DFT results

BeCdGe2As4 (I-4, tetragonal), -2% uniaxial strain along [001]; DSH+SOC; theoretical direct gap E_g,dir: 1.134 eV
CdGaAlSTeSe2 (P1); r²SCAN; max. Γ phonon freq. (computed cell): 410.3 cm^-1; energy relative to the composition-weighted average of CdGaAlSSe3 and CdGaAlSTe3 in their P1 forms: 8.431 meV per atom
Mg2PdNi (P4/mmm, tetragonal); r²SCAN; cell volume per atom: 14.7 Å³/atom
InGa3AlP5 (R3m); optPBE-vdW; E_form: -0.43 eV per atom
WMo6 (R-3m); r²SCAN; theoretical electronic band gap: 0.00 eV
WMo2Ta (P4/mmm), on the lattice of WMo2Cr; LDA; near-Fermi-level density of states (DOS, window half-width ≈ 0.2 eV): 0.435 states/eV per atom; mean Fermi speed: 8.151 10⁵ m/s
SnHg3ZnTe5 (R3m, rhombohedral); SOGGA11; theoretical electronic band gap: 0.47 eV
Mg6NbV2Pb3 (C2/m), on the lattice of Mg6Ti2NbPb3; r²SCAN; net magnetic moment μ: 0.32 μB per atom
HfPt2SSe5 (P3m1), on the lattice of TiPt2SSe5; rVV10 (remark: without LO-TO splitting); top zone-centre optical mode: 303 cm^-1
Ca3Sn2GeTe6 (P1); OFR2; theoretical electronic band gap: 0.59 eV
SrAgRhH6 (F-43m, cubic), on the lattice of CaAgRhH6; HSE; theoretical electronic band gap: 3.47 eV
IrNiCu (I4mm, tetragonal), at 2.5 GPa; HSE; theoretical electronic band gap: 0.00 eV
In3Al2P4Sb (R3m), on the lattice of In3Ga2P4Sb; GGA-PBEsol; theoretical electronic band gap: 0.00 eV
TiNbSe4 (P2/m, monoclinic); HSE06+D3(BJ); min. optical phonon freq. at Γ (imag. as negative): 123.5 cm^-1
Zr2CN (P3m1, trigonal); HISS; near-Fermi-level density of states (DOS, window half-width ≈ 0.4 eV): 0.191 states/eV per atom
MgAl2Se4 (I-42m), -1.5% biaxial strain in the (001) plane; QSGW; theoretical direct gap E_g,dir: 4.193 eV
RbKO (F-43m, cubic); LDA; cell volume per atom: 21.4 Å³/atom
SrSWO6 (P3, trigonal); HSE; theoretical direct gap E_g,dir: 4.636 eV; modulus of rigidity (Hill average): 18.58 GPa; Hill-averaged Young's modulus: 49.41 GPa; second-order elastic constant C11: 84.68 GPa; second-order elastic constant C12: 54.74 GPa; second-order elastic constant C13: 32.31 GPa
anatase TiO2; PET-MAD-S 1.6 (machine-learned potential); cell volume per atom: 11.3 Å³/atom [lab value: volume 12.01 Å³/atom (diffraction)]
TaNb2Mo3 (P4/mmm, tetragonal); HSE (remark: without LO-TO splitting); top zone-centre optical mode: 261 cm^-1
LaLuO3 (Pnma), +2% uniaxial strain along [100], other dimensions held; HSE; theoretical electronic band gap: 6.25 eV [lab value: unstrained LaLuO3 (perovskite, Pnma): optical gap 5.6 eV]
In5As2PSO2 (Pmm2); MACE-MPA-0+D3(BJ) (machine-learned potential); E_form: -0.54 eV per atom
Nb2MoIr (Fm-3m, cubic); AM05; near-Fermi-level density of states (DOS, window half-width ≈ 0.2 eV): 0.843 states/eV per atom; mean Fermi speed: 4.064 10⁵ m/s
Ti2WC2 (Cm); HSE; cell volume per atom: 11.4 Å³/atom
HfTa2VC2 (Pm); r²SCAN+SOC; cell volume per atom: 13.6 Å³/atom
Mg4ZnCdSe6 (C2/m, monoclinic); LDA (remark: doubtful); effective mass of electrons: 0.24 m0
La4Te2Se2HF3 (Cm, monoclinic); HSE; max. Γ phonon freq. (computed cell): 940.2 cm^-1; energy relative to the composition-weighted average of La2TeSeH2 and La2TeSeF2 in their P-6m2 forms: 2.826 meV per atom
MgCrBr6 (R-3); HSE; min. optical phonon freq. at Γ (imag. as negative): 48.90 cm^-1
IrRhPt10 (I4/mmm, tetragonal), at 1.5 GPa; r²SCAN; min. optical phonon freq. at Γ (imag. as negative): 49.08 cm^-1
ScGaAlN3 (Imm2); r²SCAN; theoretical electronic band gap: 2.09 eV
AlSe (Fm-3m, cubic); GGA-PBEsol; cell volume per atom: 19.7 Å³/atom
kesterite Cu2ZnSnS4; WC; min. optical phonon freq. at Γ (imag. as negative): 76.54 cm^-1